## Co6 Pd1 Pt1 (space group P4/mmm, #123)
EAM (force field) results
G_VRH: 57.38 GPa
E_VRH: 156.1 GPa
single-crystal elastic constant C11: 224.9 GPa
single-crystal elastic constant C12: 167.1 GPa
single-crystal elastic constant C13: 166.5 GPa
single-crystal elastic constant C33: 225.9 GPa

## Cd6SeS2Te3 (space group P31m)
LDA results
volume per atom: 29.0 A^3/atom

## Mg1 O10 Sn4 Zn1 (space group Amm2, #38)
rigid-ion Morse (force field) results
G_VRH: 70.71 GPa
E_VRH: 183.0 GPa
Poisson's ratio (Hill): 0.294
polycrystalline longitudinal sound velocity: 6.454 km s⁻¹
polycrystalline transverse sound velocity: 3.487 km s⁻¹
θD from the mean sound velocity: 493.7 K

## Al2 Ca1 Hf1 O6 (space group R32, #155)
MACE-MPA-0 (machine-learned potential) results
volume per atom: 10.1 A^3/atom

## GeSiO4 (space group F-43m)
HSE06 results
calculated band gap: 6.24 eV

## Al5 As8 Ga3 (space group P3m1, #156), +2.4% biaxial strain parallel to (11-20)
PBEsol results
electron effective mass: 0.06 m_e

## Ge2 Ta1 Zr1 (space group Pmm2, #25), -2.4% axial strain along [010] at fixed cross-section
PBEsol results
mean NN distance: 2.734 Å
shortest Ta–X distance (X in the first shell): 2.709 Å
longest Ta bond length in the first coordination shell: 3.096 Å

## B2 MnZn (space group Pm-3m), -1.2% biaxial strain in the (001) plane
PBE results
calculated band gap: 0.00 eV

## Ni3WO6 (space group R3)
PBE+U results
heat of formation: -1.63 eV per atom

## HfZr3S8 (space group Pmm2)
PBE results
theoretical density: 4.723 g/cm³
mean NN distance: 2.547 Å
a-axis length: 4.411 Å
lattice parameter b: 8.813 Å
c-axis length: 6.410 Å
mean distance between the sulfur site and the 2 closest atoms: 2.550 Å

## YScIn2N4 (space group Pmm2), +1.6% uniaxial strain along [100], other dimensions held
mBJ results
electron effective mass: 0.26 m_e

## Hg1 S2 Zn1 (space group P3m1, #156), -0.8% biaxial strain parallel to (0001)
LDA results
lattice strain perpendicular to the (0001) planes: 0.650 %

## Ag1 Cu3 O2 (space group R-3m, #166)
PBEsol results
remark: doubtful
a-axis length: 5.604 Å
c-axis length: 9.113 Å

## δ-WN (space group P-6m2, #187)
PET-OMAD-S (machine-learned potential) results
volume per atom: 10.1 A^3/atom
observed: volume 10.23 Å³/atom (diffraction)

## O3 Pb1 Zr1 (space group P4mm, #99)
WC results
remark: doubtful: it includes the strain energy of another functional's geometry
relative energy E_rel (reference: I4/m structure): -64.20 meV atom⁻¹

## Al2 As3 Ga1 (space group I-4m2, #119), biaxially strained by +3% in the (110) plane, cell otherwise fixed
LDA results
lowest optical-branch frequency at the BZ center (negative for an imaginary mode): 81.97 1/cm

## Al1 Ga1 Sb2 (space group Cm, #8)
PBE results
heat of formation: -0.16 eV per atom

## Ir1 Mn1 (space group P4/mmm, #123), -2.4% biaxial strain parallel to (001)
PBEsol results
volume per atom: 12.3 A^3/atom
observed: unstrained Ir1 Mn1 (P4/mmm): volume 13.53 Å³/atom (diffraction)

## Cu3 In2 Ni3 Sb2 (space group Pmm2, #25), -1.2% biaxial strain parallel to (001)
PBEsol results
volume per atom: 15.8 A^3/atom

## Rb2PtI6 (space group Fm-3m), -1.5% biaxial strain in the (001) plane
r2SCAN results
E(ε) − E(0): 1.099 meV atom⁻¹
mean in-plane stress σ∥ (positive = tensile): -0.294 GPa

## KAs4O6I (space group P6/mmm)
PBEsol results
lowest optical-branch frequency at the BZ center (negative for an imaginary mode): 38.67 1/cm

## Ag2Cr3BiO8 (space group R-3m)
PBE+U results
volume per atom: 12.9 A^3/atom

## Mg7 Ti1 (space group Fm-3m, #225)
r2SCAN+rVV10 results
remark: doubtful: it includes the strain energy of another functional's geometry
heat of formation: 0.08 eV per atom

## Zn2SSe (space group P3m1), +1.5% biaxial strain in the (0001) plane, other dimensions held
LDA results
mean NN distance: 2.349 Å
shortest S–X distance (X in the first shell): 2.314 Å
longest S bond length in the first coordination shell: 2.357 Å

## Ni1 Si3 Ti2 (space group C222, #21)
PBE results
N(E) within ~0.4 eV of EF: 0.778 states/eV per atom

## Cr1 O6 V2 (space group I-42m, #121)
MACE-MPA-0 (machine-learned potential) results
bulk modulus K: 144 GPa

## Cs2MgAsI (space group Ima2)
LDA results
remark: doubtful
hole effective mass (harmonic mean over directions): 1.478 m_e

## Te2 W1, 2D sheet
PBEsol results
a-axis length: 3.509 Å
mean NN distance: 2.720 Å
distance between the outermost atomic planes: 3.631 Å

## Se8 Sn2 Ti1 Zr1 (space group P2/m, #10)
PBE+D3(BJ) results
heat of formation: -0.74 eV per atom

## As1 Mn2 Na2 P1 (space group P4mm, #99)
MS2 results
maximum atom-resolved spin moment: 3.742 Bohr magnetons

## Ag3 Au3 Sn2 (space group Pmm2, #25), at a pressure of 2.5 GPa
LDA results
N(E) within ~0.2 eV of EF: 0.306 states/eV per atom

## Si5 Sn3 (space group C2/c, #15), cell parameters taken from Ge3Si5
PBE results
remark: doubtful: the gap is so narrow that the bands may be inverted
hole effective mass (harmonic mean over directions): 0.185 m_e